First-principles data

compound, space group, system, theory, remark, formation energy [eV per atom], experimental value
MgLaGeI, #166, -, rev-vdW-DF2, -, -1.10, -
Mg2AgBr5, Cmcm, -, r2SCAN meta-GGA, -, -1.40, -
In3Al3As4Bi2, Cm, -, PET-OMAD-S (machine-learned potential), -, -0.12, -
Ru-Co compound RuCo8, #139, -, DFT (PBEsol), -, 0.11, -
FeCoB2 (iron cobalt boride), #74, -, DFT (PBEsol), -, -0.44, -
ordered Ga1.25Al0.75NSb, #160, -, SCAN+rVV10, doubtful: it includes the strain energy of another functional's geometry, -0.27, -
MoTa2Se2Te4, #156, -, r²SCAN-L, doubtful: it includes the strain energy of another functional's geometry, -0.42, -
Y-Zn-In compound Y2Zn2In, #127, -, r2SCAN meta-GGA, -, -0.53, -
ordered Ga0.2Al0.8N, #87, -, WC, doubtful: it includes the strain energy of another functional's geometry, -1.33, -
Sr-Au-Sn-Pb compound Sr3Au2Sn3Pb, #1, "P1 ordered phase, 50% dissimilar pairs", PET-OMAD-S (machine-learned potential), -, -0.64, -
Ce5P4S, #71, -, DFT (PBEsol), -, -1.60, -
W2Ti3C5 (tungsten titanium carbide), #166, -, r²SCAN-L, doubtful: it includes the strain energy of another functional's geometry, -0.57, -
NbVO5 (niobium vanadium oxide), #129, -, HSE06 hybrid DFT, -, -2.64, -
Ag-Sn-Pb compound Ag2Sn3Pb, #224, -, DFT (PBEsol), -, 0.04, -
Zn2NiIr2MnTa2, #115, -, DFT (PBEsol), -, -0.37, -
Co-Sn compound Co2Sn3, #12, -, r2SCAN meta-GGA, -, 0.21, -
NiTiO3 (nickel titanium trioxide), #155, "R32 ordered phase, 12% dissimilar pairs", r2SCAN meta-GGA, -, -2.39, NiTiO3 (trigonal): formation enthalpy = -1202.1 kJ/mol (298 K)
TaNbWRu3, P4mm, -, PET-MAD-S 1.6 (machine-learned potential), -, -0.14, -
YAgAl, C2/m, -, PET-OMAD-S (machine-learned potential), -, -0.44, -
HfZrWSe6, P312, -, r²SCAN+rVV10, -, -1.07, -
Cd2PbSSe2, #44, -, LDA+SOC, doubtful: it includes the strain energy of another functional's geometry, -0.40, -
AlIn5P4Sb2, #6, -, DFT (PBEsol), -, -0.15, -
USiS, #129, -, rVV10, -, -1.07, -
Ti5PbSi2 (titanium lead silicide), #140, -, r2SCAN meta-GGA, -, -0.55, -
BeHg3STe3, Pmm2, -, HSE06 hybrid DFT, doubtful: it includes the strain energy of another functional's geometry, -0.27, -
Ag5Te2Cl, #12, -, HSE06 hybrid DFT, -, -0.24, -
Y-Pt-Mg-Ga compound Y2Pt4MgGa, #164, -, OFR2, -, -1.07, -
2H-tantalum disulphide, -, -, rVV10, -, -1.14, "formation enthalpy = -354 kJ/mol (powder, Kubaschewski's thermochemical tables)"
In4GaPSb4, Imm2, -, DFT (PBEsol), -, -0.08, -
Ge2SnS3, P-3m1, -, PET-MAD-S 1.6 (machine-learned potential), -, -0.24, -
Ni-Mg compound NiMg3, #221, -, r2SCAN meta-GGA, -, 0.04, -
Ta3TiSi2C6, #156, -, PET-OMAD-S (machine-learned potential), -, 0.00, -